Simulation summary

Ti2TaSn in P4/mmm by r²SCAN → bulk resistivity at room temperature 29 μΩ cm
ScCu4Cd in F-43m, +2.4% (110) biaxial strain by HSE → V/N 15 Å³ per atom
AlNb2MoW2 in C2/m by HSE → longitudinal wave velocity of the polycrystalline aggregate 5.140 km s⁻¹, transverse sound velocity v_t of the polycrystalline aggregate 2.229 km s⁻¹, Debye characteristic temperature from elastic data 296.3 K
KNa2TlBrCl3 in Pm, +3% biaxial strain in the (001) plane, other dimensions held by SevenNet-0 (machine-learned potential) → elastic strain energy 6.374 meV per atom, direction-averaged in-plane stress σ_ip (positive for tension) 1.101 GPa
W2Si3C5 in P3m1 by MACE-MPA-0 (machine-learned potential) → B_0 188 GPa
Ti7NbC4 in R3m by MACE-MPA-0 (machine-learned potential) → V/N 13 Å³ per atom
CdMg3SeTe3 in Amm2 by r²SCAN → m_e* 0.18 m_e
KBaSb in F-43m by SCAN (remark: doubtful) → hole conductivity effective mass (directional harmonic mean) 1.179 m_e
Mg2HgTe3 in Cc by GGA-PBEsol → ΔH_f -0.6 eV atom⁻¹
hafnon (hafnium silicate) by mBJ → computed direct band gap 7.464 eV
B1 zinc oxide, under uniaxial strain of -0.5% in the [111] direction by r²SCAN (remark: without LO-TO splitting) → ω_max(Γ) 243 cm^-1; vs experimental value: unstrained ZnO (P63mc): highest zone-centre phonon = 551.7 cm⁻¹ (single crystal, 10 K, inelastic neutron scattering)
BeAlSiPN2 in Cc by PET-OMat-S+D3(BJ) (machine-learned potential) → ΔH_f -0.9 eV atom⁻¹
NaAgZnSnS4 in I-4 by r²SCAN → lowest ω_opt(Γ) (< 0 if imaginary) 47.76 cm^-1, average high-frequency dielectric constant 5.346, static refractive index n(0) averaged over directions 2.312
dihafnium nitride in P42/mnm by MS0 → mean density of states in a window of roughly ±0.4 eV centred on E_F 0.410 states/eV per atom
Ag2HgSnS4 in I-42m by MACE-MPA-0 (machine-learned potential) → elastic modulus C44 21.69 GPa, Hill-averaged Poisson ratio 0.371, longitudinal wave velocity of the polycrystalline aggregate 3.483 km s⁻¹, transverse sound velocity v_t of the polycrystalline aggregate 1.578 km s⁻¹, Debye characteristic temperature from elastic data 180.0 K
B27 titanium monosilicide by GGA-PBEsol → lowest ω_opt(Γ) (< 0 if imaginary) 170.8 cm^-1
Pb3Sn3Se2Te4 in C2/m by GGA-PBEsol → V/N 31 Å³ per atom
In4SiGe3O14 in R-3m by r²SCAN → density 6.842 g/cm3, average nearest-neighbor distance 1.912 Å, unit-cell edge length a 6.859 Å, cell length c 16.61 Å, average distance between Si and its 6 nearest neighbours 1.793 Å, average distance between Ge and its 6 nearest neighbours 1.886 Å
BaSrPd2As2 in P-3m1 by DFT-LDA → mean density of states in a window of roughly ±0.2 eV centred on E_F 0.746 states/eV per atom
KLi2CuO2 in I4/mmm by r²SCAN → V/N 13 Å³ per atom
MgIr2Ga in P4/mmm, (100)-plane biaxial strain: +1.5%, cell clamped out of plane by PET-OMAD-S (machine-learned potential) → elastic strain energy 8.522 meV per atom, direction-averaged in-plane stress σ_ip (positive for tension) 6.255 GPa
Mg6ZnAl in Amm2 by GGA-PBEsol → V/N 20 Å³ per atom
CaAu2AlS4 in I-42m by GGA-PBEsol → ΔH_f -0.8 eV atom⁻¹
Be4Te3Se in Amm2, +2% (010) biaxial strain by r²SCAN → V/N 23 Å³ per atom